PBEsol gives cubic Ca3GeO (Pm-3m) (constrained to the Ca3PbO lattice) (remark: doubtful) a lowest optical phonon at the zone centre (negative if imaginary) of 78.75 cm⁻¹. PBEsol predicts that B33 ZrNi (P = 5 GPa) has a density of states within about 0.2 eV of the Fermi level of 0.706 states/eV per atom, a mean Fermi velocity of 3.197 10⁵ m/s and a melting point of 1439 K. Experiment gives ZrNi (B33 (CrB type), Cmcm) at ambient pressure a melting point of 1533 K. PBE0@PBE predicts that tetragonal GeCS4 (I-4) has a theoretical smallest direct gap of 4.004 eV. PBE gives trigonal BaSr2Ti3O9 (P-3m1) (-1% biaxial strain parallel to (0001)) a strain normal to the (0001) plane of 0.592 %. vdW-DF2 predicts that trigonal CdZnSSe (P3m1) has a volume of 27.1 Å³/atom. optB88-vdW gives trigonal Na2PtC2 (P-3m1) (remark: doubtful) a hole mass (harmonic mean over directions) of 0.551 m_e. r2SCAN+D3(BJ)-ATM predicts that LuNbO4 (P-4m2) (remark: doubtful) has a mean electron mass of 0.67 m_e. PBEsol gives orthorhombic CuAlF4 (Cmmm) a theoretical band gap of 0.51 eV. PBEsol gives orthorhombic Zr2CoNiIn (Cmmm) (-1.5% biaxial strain parallel to (001)) a density of states within about 0.2 eV of the Fermi level of 0.782 states/eV per atom, an energy relative to the unstrained cell of 4.953 meV/atom and a mean in-plane stress, positive in tension of -2.943 GPa. SevenNet-l3i5 (machine-learned potential) gives Au3Ag2In2Sn3 (Pm) a volume of 23.5 Å³/atom. PBE predicts that MoCrO6 (Pm) has a theoretical band gap of 1.94 eV. PBE+D3(BJ) predicts that tetragonal Rb6BiAs (P4/mmm) has a volume of 40.7 Å³/atom. PBEsol gives tetragonal LaNi2P2 (I4/mmm) (+1% strain applied along the [110] axis) a density of states within about 0.2 eV of the Fermi level of 0.385 states/eV per atom. WC gives RuIr (R-3m) (+3.6% shear strain between [0001] and [1-100]) a density of states within about 0.2 eV of the Fermi level of 0.914 states/eV per atom, a mean Fermi velocity of 6.934 10⁵ m/s, an energy relative to the unstrained cell of 12.34 meV/atom and a shear stress of 7.792 GPa. GW (G₀W₀@PBE) predicts that rhombohedral MgZnTe2 (R3m) has a theoretical smallest direct gap of 2.546 eV. PET-OMat-S+D3(BJ) (machine-learned potential) predicts that trigonal CdHgTe2 (P3m1) ((0001) plane strained biaxially by +2%, remaining dimensions unchanged) (remark: without LO-TO splitting) has a top optical phonon of 135 cm-1. PBEsol predicts that cubic Sr2SnTiO6 (Fm-3m) (P = 10 GPa) (remark: doubtful) has a mean electron mass of 2.90 m_e. PBEsol predicts that trigonal WMo2 (P-3m1) (remark: without LO-TO splitting) has a top optical phonon of 243 cm-1. vdW-DF gives orthorhombic LaAlO3 (Imma) (+1% strain applied along the [001] axis) a theoretical band gap of 3.94 eV. When unstrained LaAlO3 (perovskite, R-3c) is measured, the band gap is 5.6 eV. rVV10 gives orthorhombic AlB3N4 (Imm2) (P = 1 GPa) a volume of 10.0 Å³/atom. PBEsol predicts that rhombohedral Sn3SiO8 (R-3) has a volume of 10.1 Å³/atom. BLYP+D3(BJ) predicts that rhombohedral Ga3Al2N5 (R3m) ((0001) plane strained biaxially by +1.5%, remaining dimensions unchanged) has a hole mass (harmonic mean over directions) of 0.561 m_e. r2SCAN predicts that anatase TiO2 (I41/amd) (-1% biaxial strain parallel to (100)) (remark: without LO-TO splitting) has a top optical phonon of 650 cm-1. As measured, unstrained TiO2 (anatase, I41/amd) has a highest zone-centre phonon of 639 cm⁻¹ (powder, Raman). GFN1-xTB (tight binding) predicts that a two-dimensional (2D) nanosheet of Nb2Se3S has a density of states within about 0.2 eV of the Fermi level of 1.373 states/eV per atom.